Computed values

## BaLi4Sb2 [R-3m]
r2SCAN results
lattice constant a: 4.774 Å
lattice constant c: 26.41 Å
density: 3.904 g/cm³
mean distance to the nearest neighbour: 2.910 Å
shortest distance from Li to its first shell of neighbours: 2.773 Å
longest distance from Li to its first shell of neighbours: 3.172 Å

## 1T-PtS2
r2SCAN+D3(BJ) results
lattice constant a: 3.552 Å
lattice constant c: 5.079 Å
density: 7.756 g/cm³
mean distance to the nearest neighbour: 2.387 Å
measured: a = 3.537 Å (CdI2 type), density = 7.66 g/cm³ (298 K)

## Hg2Zn2Cd2S3Se3 [P1]
r2SCAN results
lattice constant a: 4.129 Å
lattice constant b: 8.314 Å
lattice constant c: 9.292 Å
density: 5.982 g/cm³
mean distance to the nearest neighbour: 2.467 Å

## RhOsLa2Si4 [Amm2], [100] axis strained uniaxially by -1%
r2SCAN results
lattice constant a: 4.092 Å
lattice constant b: 4.292 Å
lattice constant c: 17.31 Å
density: 7.463 g/cm³
mean distance to the nearest neighbour: 2.576 Å
shortest distance from Os to its first shell of neighbours: 2.360 Å

## TiAg2K2Se4 [C222]
HSE06 results
lattice constant a: 6.181 Å
lattice constant b: 13.55 Å
lattice constant c: 6.151 Å
density: 4.240 g/cm³
mean distance to the nearest neighbour: 2.700 Å

## Co4NiGe2 [R-3m], (0001) plane strained biaxially by +0.75%
PBEsol results
lattice constant a: 3.901 Å
lattice constant c: 18.90 Å
density: 8.793 g/cm³
mean distance to the nearest neighbour: 2.341 Å
shortest distance from Co to its first shell of neighbours: 2.313 Å
longest distance from Co to its first shell of neighbours: 2.750 Å

## VSn4Te10 [P-3m1], -2% uniaxial strain along [11-20]
rVV10 results
lattice constant a: 4.288 Å
lattice constant c: 30.51 Å
density: 6.287 g/cm³
mean distance to the nearest neighbour: 2.995 Å
shortest distance from V to its first shell of neighbours: 2.824 Å
longest distance from V to its first shell of neighbours: 2.841 Å

## Hf2CAs [P6_3/mmc]
r2SCAN results
lattice constant a: 3.448 Å
lattice constant c: 12.30 Å
density: 11.64 g/cm³
mean distance to the nearest neighbour: 2.435 Å
shortest distance from Hf to its first shell of neighbours: 2.342 Å
longest distance from Hf to its first shell of neighbours: 2.342 Å

## CuLa2O4 [Cmce]
r2SCAN results
lattice constant a: 5.312 Å
lattice constant b: 13.12 Å
lattice constant c: 5.472 Å
density: 7.059 g/cm³
mean distance to the nearest neighbour: 2.149 Å
shortest distance from Cu to its first shell of neighbours: 1.911 Å
measured: a = 5.351 Å (295 K, powder XRD, on the paper's own axes), density = 7.03 g/cm³ (single crystal, annealed in N2)

## ordered Ta3Al0.5Ga0.5 [Amm2]
r2SCAN results
lattice constant a: 4.662 Å
lattice constant b: 6.211 Å
lattice constant c: 9.536 Å
density: 14.22 g/cm³
mean distance to the nearest neighbour: 2.775 Å

## NaAlSi [P4/nmm]
r2SCAN results
lattice constant a: 4.107 Å
lattice constant c: 7.312 Å
density: 2.102 g/cm³
mean distance to the nearest neighbour: 2.742 Å
measured: a = 4.135, c = 7.379 Å (diffraction)

## AgKO2 [Pmmm]
HSE06 results
lattice constant a: 2.973 Å
lattice constant b: 3.668 Å
lattice constant c: 5.898 Å
density: 4.620 g/cm³
mean distance to the nearest neighbour: 2.211 Å
shortest distance from O to its first shell of neighbours: 1.993 Å

## VPt3Se5Te3 [P3m1]
rVV10 results
lattice constant a: 3.891 Å
lattice constant c: 21.62 Å
density: 8.283 g/cm³
mean distance to the nearest neighbour: 2.626 Å

## PtCoCu6 [P4/mmm]
PBEsol results
lattice constant a: 3.635 Å
lattice constant c: 7.123 Å
density: 11.21 g/cm³
mean distance to the nearest neighbour: 2.512 Å
shortest distance from Cu to its first shell of neighbours: 2.493 Å
longest distance from Cu to its first shell of neighbours: 2.597 Å

## TiNi3Ge2 [P63/mmc]
r2SCAN results
lattice constant a: 4.005 Å
lattice constant c: 10.86 Å
density: 8.128 g/cm³
mean distance to the nearest neighbour: 2.425 Å
shortest distance from Ti to its first shell of neighbours: 2.655 Å
longest distance from Ti to its first shell of neighbours: 2.823 Å

## RuNi3Al4 [P4/mmm]
r2SCAN results
lattice constant a: 5.717 Å
lattice constant c: 2.973 Å
density: 6.579 g/cm³
mean distance to the nearest neighbour: 2.499 Å

## hexagonal LiIO3, [0001] axis strained uniaxially by -1%
PBEsol results
lattice constant a: 5.410 Å
lattice constant c: 5.012 Å
density: 4.754 g/cm³
mean distance to the nearest neighbour: 1.881 Å
shortest distance from I to its first shell of neighbours: 1.834 Å
longest distance from I to its first shell of neighbours: 1.834 Å
measured: unstrained LiIO3 (hexagonal, P63): density = 4.51 g/cm³; unstrained LiIO3 (α, P63): a = 5.482, c = 5.171 Å (298 K)

## ordered Mg0.5Zn0.5Se [I-42d]
PBEsol results
lattice constant a: 5.806 Å
lattice constant c: 11.50 Å
density: 4.242 g/cm³
mean distance to the nearest neighbour: 2.478 Å

## Ge2Si2C [Imm2], under an applied pressure of 8 GPa
r2SCAN results
lattice constant a: 3.526 Å
lattice constant b: 3.554 Å
lattice constant c: 25.41 Å
density: 4.452 g/cm³
mean distance to the nearest neighbour: 2.123 Å
shortest distance from Ge to its first shell of neighbours: 2.049 Å

## Pd6CuAuIn2 [P-1], -1.6% biaxial strain in the (001) plane
r2SCAN results
lattice constant a: 4.649 Å
lattice constant b: 7.515 Å
lattice constant c: 9.577 Å
density: 12.10 g/cm³
mean distance to the nearest neighbour: 2.693 Å
shortest distance from Cu to its first shell of neighbours: 2.653 Å

## GaRu2Sc3 [P4/mmm], (001) plane strained biaxially by +2%
r2SCAN results
lattice constant a: 3.324 Å
lattice constant c: 9.495 Å
density: 6.437 g/cm³
mean distance to the nearest neighbour: 2.790 Å
shortest distance from Sc to its first shell of neighbours: 2.745 Å
longest distance from Sc to its first shell of neighbours: 3.452 Å

## Cr4W4Ta [I4/mmm], (001) plane strained biaxially by +1%
r2SCAN results
lattice constant a: 9.243 Å
lattice constant c: 3.031 Å
density: 14.42 g/cm³
mean distance to the nearest neighbour: 2.609 Å
shortest distance from Ta to its first shell of neighbours: 2.694 Å
longest distance from Ta to its first shell of neighbours: 3.031 Å

## CrAu5 [Cmmm], -3.6% uniaxial strain along [010]
PBEsol results
lattice constant a: 4.142 Å
lattice constant b: 11.82 Å
lattice constant c: 4.123 Å
density: 17.05 g/cm³
mean distance to the nearest neighbour: 2.827 Å
shortest distance from Au to its first shell of neighbours: 2.824 Å

## bismuthinite (Bi2S3) [Pnma], -2% uniaxial strain along [001]
r2SCAN+D3(BJ) results
lattice constant a: 11.43 Å
lattice constant b: 4.001 Å
lattice constant c: 10.85 Å
density: 6.886 g/cm³
mean distance to the nearest neighbour: 2.662 Å
shortest distance from Bi to its first shell of neighbours: 2.616 Å
measured: Bi2S3 (Pnma): a = 11.354, b = 3.991, c = 11.188 Å (diffraction, on the paper's own axes); unstrained Bi2S3 (bismuthinite, stibnite type, Pnma): density = 6.8081 g/cm³ (299 K, X-ray diffraction)

## Ni3MgLi2H9 [P-3m1], (0001) plane strained biaxially by +1.5%
r2SCAN results
lattice constant a: 4.662 Å
lattice constant c: 5.550 Å
density: 3.550 g/cm³
mean distance to the nearest neighbour: 1.752 Å
shortest distance from Li to its first shell of neighbours: 2.218 Å
longest distance from Li to its first shell of neighbours: 2.357 Å

## TeS [P1], at 1.5 GPa
PBEsol results
lattice constant a: 3.957 Å
lattice constant b: 4.033 Å
lattice constant c: 10.52 Å
density: 5.412 g/cm³
mean distance to the nearest neighbour: 2.397 Å
longest distance from S to its first shell of neighbours: 2.556 Å

## Pt3SSe5 [Cm]
r2SCAN+rVV10 results
lattice constant a: 12.38 Å
lattice constant b: 3.700 Å
lattice constant c: 8.333 Å
density: 8.905 g/cm³
mean distance to the nearest neighbour: 2.475 Å
β of the conventional cell: 98.66 °

## SrO2 [I4/mmm], under an applied pressure of 6 GPa
HSE06 results
lattice constant a: 3.486 Å
lattice constant c: 6.515 Å
density: 5.019 g/cm³
mean distance to the nearest neighbour: 1.819 Å
shortest distance from O to its first shell of neighbours: 1.466 Å
longest distance from O to its first shell of neighbours: 1.466 Å
measured: SrO2 (C11 type, I4/mmm) at ambient pressure: a = 3.56, c = 6.56 Å; SrO2 (tetragonal, I4/mmm) at ambient pressure: density = 4.78 g/cm³ (298 K)

## CoLa2SrBaTe2O12 [R3]
HSE06 results
lattice constant a: 5.687 Å
lattice constant c: 27.38 Å
density: 6.554 g/cm³
mean distance to the nearest neighbour: 2.059 Å

## A15 V3Si [Pm-3n], [111] axis strained uniaxially by -0.75%
r2SCAN results
lattice constant a: 4.679 Å
density: 5.866 g/cm³
mean distance to the nearest neighbour: 2.409 Å
shortest distance from Si to its first shell of neighbours: 2.615 Å
longest distance from Si to its first shell of neighbours: 2.616 Å
mean transverse strain: 0.268 %
measured: unstrained V3Si (A15, Pm-3n): density = 5.67 g/cm³ (fast-neutron irradiated, hydrostatic weighing); unstrained V3Si (Pm-3n): a = 4.706 Å (diffraction)

## RuCo2IrRh2Al6 [Pmm2], Pmm2 order with 50% unlike pairs
r2SCAN results
lattice constant a: 2.948 Å
lattice constant b: 5.862 Å
lattice constant c: 8.779 Å
density: 8.524 g/cm³
mean distance to the nearest neighbour: 2.511 Å

## MgHfZnCd [Pmmm]
r2SCAN results
lattice constant a: 3.585 Å
lattice constant b: 4.526 Å
lattice constant c: 4.687 Å
density: 8.311 g/cm³
mean distance to the nearest neighbour: 2.887 Å